Comparing methods with experiment: volume

polydymite (Ni3S4)
- measured: 16.05 Å³/atom (diffraction)
- measured: 15.10 Å³/atom (diffraction)
- calculated, PBE: 15.11 Å³/atom
- calculated, PBE0: 15.87 Å³/atom
- calculated, r²SCAN: 14.92 Å³/atom

Ba(OH)2 (P21/c)
- measured: 12.37 Å³/atom (100 K, diffraction)
- measured: 12.65 Å³/atom (10 K, diffraction)
- measured: 12.35 Å³/atom (10 K, diffraction)
- calculated, r2SCAN+rVV10: 12.15 Å³/atom
- calculated, r²SCAN: 12.43 Å³/atom

NaPO3 (P21/c)
- measured: 13.12 Å³/atom (diffraction)
- calculated, r²SCAN: 12.06 Å³/atom

C7H6Cl2O3S (P-1)
- measured: 12.39 Å³/atom (180 K, diffraction)
- calculated, r2SCAN+rVV10: 11.91 Å³/atom

C6H11AlCl2O (P-1)
- measured: 10.52 Å³/atom (120 K, diffraction)
- calculated, r2SCAN+rVV10: 10.11 Å³/atom

C4H7N3O6 (P21/c)
- measured: 10.06 Å³/atom (100 K, diffraction)
- calculated, r2SCAN+rVV10: 9.51 Å³/atom

RbDyO2 (R-3m)
- measured: 16.96 Å³/atom (diffraction)
- calculated, PBEsol: 16.71 Å³/atom
- calculated, r²SCAN: 17.06 Å³/atom
- calculated, PBE: 17.5 Å³/atom

K3AuSe2 (R-3c)
- measured: 34.49 Å³/atom (diffraction)
- calculated, r²SCAN: 34.88 Å³/atom
- calculated, LDA: 31.93 Å³/atom
- calculated, PBEsol: 34.07 Å³/atom

rock-salt EuTe (Fm-3m)
- measured: 35.68 Å³/atom (diffraction)
- calculated, r²SCAN: 35.07 Å³/atom
- calculated, PBEsol: 32.39 Å³/atom
- calculated, LDA: 31.27 Å³/atom

La21Mn8Sn7C12 (Fm-3m)
- measured: 24.45 Å³/atom (295 K, diffraction)
- calculated, r²SCAN: 24.02 Å³/atom

NdPO4 (P21/c)
- measured: 12.14 Å³/atom (diffraction)
- calculated, HSE06: 12.31 Å³/atom
- calculated, PBEsol: 12.14 Å³/atom
- calculated, PBE: 12.64 Å³/atom

Pb6Sb6S17 (P21212)
- measured: 24.61 Å³/atom (diffraction)
- calculated, r²SCAN: 25.37 Å³/atom

CuFeS2 (P-4m2)
- measured: 18.03 Å³/atom (diffraction)
- calculated, r2SCAN+rVV10: 17.74 Å³/atom
- calculated, PET-OMat-S (machine-learned potential): 17.74 Å³/atom
- calculated, r²SCAN: 17.97 Å³/atom

C8H10O4 (P21)
- measured: 8.64 Å³/atom (291 K, diffraction)
- calculated, r2SCAN+D3(BJ): 8.331 Å³/atom
- calculated, r2SCAN+D3(BJ)-ATM: 8.419 Å³/atom
- calculated, rVV10: 8.314 Å³/atom

Na2PbP2O7 (P-1)
- measured: 13.46 Å³/atom (diffraction)
- calculated, HSE06+D3: 12.76 Å³/atom
- calculated, r²SCAN: 13.18 Å³/atom

KGdTe2 (R-3m)
- measured: 35.66 Å³/atom (diffraction)
- calculated, PBEsol: 34.87 Å³/atom
- calculated, r²SCAN: 36.34 Å³/atom
- calculated, HSE06: 36.43 Å³/atom